Calculated properties

formula & symmetry & case & lab value & method & remark & result \\
\hline
Ni2GeO4 (nickel germanate) & Fd-3m, no. 227 & Ge-site Rh (Rh_Ge), 1-in-4 replacement & - & DD-RSH-CAM & doubtful & computed widest gap near the Fermi level 2.253 eV; computed gap between filled and empty levels 2.253 eV; net spin moment of the cell 15 μB; largest spin moment on one atom 1.800 μB \\
(010)-oriented Pd8AgZn2 surface & Immm, no. 71 & 10.3 Å thick & - & HSE06 & - & density of states within about 0.2 eV of the Fermi level 0.567 states/eV per atom \\
(110)-oriented Cu3GeO4 surface & Pmn21, no. 31 & 8.3 Å thick & - & r2SCAN & - & magnetic moment 0.12 μB/atom \\
Al8P7As & Amm2, no. 38 & Al-site Pb (Pb_Al) (site 6 of 6), 1-in-16 replacement & - & PBEsol & - & computed widest gap near the Fermi level 0.797 eV; computed gap between filled and empty levels 0.000 eV \\
Ti5Si4 & P41212 & - & formation enthalpy = -683 kJ/mol (mass spectrometry) & r2SCAN+D3(BJ)-ATM+SOC & doubtful: it includes the strain energy of another functional's geometry & formation energy -0.86 eV/atom \\
In2SeS & P-6m2, no. 187 & Se-site P (P_Se), 12.5% P doping & - & PBEsol+D3(BJ) & doubtful & net spin moment of the cell 0.405 μB; largest spin moment on one atom 0.110 μB \\
In3PAs2 & P-3m1, no. 164 & - & In3PAs2 (alloy, F-43m): band gap = 0.7 eV (0 K, transmission edge and photoluminescence) & HISS & - & computed band gap 0.00 eV \\
LaPt2Au2 & Immm, no. 71 & - & - & optB88-vdW & - & density of states within about 0.4 eV of the Fermi level 0.360 states/eV per atom \\
MgMoN2 & P63/mmc, no. 194 & Mo-site Hf (Hf_Mo), 25% Hf doping & - & PBEsol & - & computed gap between filled and empty levels 0.000 eV \\
Na2LiIrCl6 & R3 & neutral Li vacancy, 40-atom cell & - & PBEsol & - & net spin moment of the cell 1 μB; largest spin moment on one atom 0.159 μB \\
(100)-oriented Sc5AsSe4 surface & Immm, no. 71 & 5.7 Å thick & - & HSE06 & - & computed band gap 0.00 eV \\
(110)-oriented Nb8Ir surface & I4/mmm, no. 139 & 6.8 Å thick & - & PET-OMAD-S (machine-learned potential) & - & surface energy 2.46 J/m2 \\